Calculated properties

Pd2Si (No. 189) by G0W0 from r²SCAN => hot-electron lifetime at 2 eV (G0W0) 18.4 fs, hot-electron inelastic mean free path at 2 eV calculated with G0W0 11.0 nm, hot-electron inelastic mean free path at 5 eV calculated with G0W0 2.3 nm, hot-hole lifetime at 2 eV (G0W0) 16.9 fs, G0W0 hole inelastic mean free path at 2 eV 2.1 nm
Pt2Pd3K4Cs6C10 (No. 12) by Boltzmann equation in r²SCAN => relative coherence contribution to the lattice thermal conductivity at 300 K (BTE, r2SCAN) 11.34 %, mean fractional phonon linewidth at T = 300 K from r²SCAN Boltzmann transport calculations 4.83 %, κ_l,avg at T = 300 K (r²SCAN) 3.17 W/m-K
IrLaSi3 (No. 107) by DFT-r2SCAN => net magnetic moment μ 0.00 μ_B/atom
β-BiAsO4 by DFT-HSE06 => calculated smallest direct gap 4.55 eV
(0001)-oriented BeLiP surface (No. 160) by r²SCAN+rVV10 => surface energy 0.68 J m-2
In2AgNaO4 (No. 194) by DFT-r2SCAN => ε_inf 4.35, lowest optical phonon frequency at Γ 17 cm⁻¹, maximum zone-center phonon frequency with LO-TO splitting 646 cm⁻¹, mean polar phonon frequency 340 cm⁻¹
CuAu-ordered AlGaN2 (No. 115) by DFT-r2SCAN => r2SCAN electronic dielectric constant 4.81; vs experiment: Al0.5Ga0.5N (alloy, P63mc): electronic permittivity = 4.4 (film, in the basal plane, infrared ellipsometry)
Zn2Ag2Se3 (No. 119) by r²SCAN+rVV10 => net magnetic moment μ 0.00 μ_B/atom
CdBe3Se4 (I-42m) by DFT-HSE06 => net magnetic moment μ 0.00 μ_B/atom
VAuCu2Se4 (No. 112) by phonons at Γ and the response to a field (r²SCAN) => AMSET input static dielectric constant ε_0 8.7, effective polar phonon energy 18 meV
Cu3BaO4 (No. 65), temperature: 300 by Boltzmann equation in r²SCAN+U (remark: without scattering by spins) => r2SCAN+U BTE lattice thermal conductivity κ_lat at 300 K, averaged over x, y and z 5.64 W/m-K, lowest directional κ_L at 300 K (r²SCAN+U) 2.98 W/m-K, r2SCAN+U anisotropy ratio (max/min) of the lattice thermal conductivity at 300 K 2.4
VO2 (P21/c) by SCAN => E_f -2.65 eV/atom; vs experiment: formation enthalpy = -342 kcal/mol for V2O4 (298 K)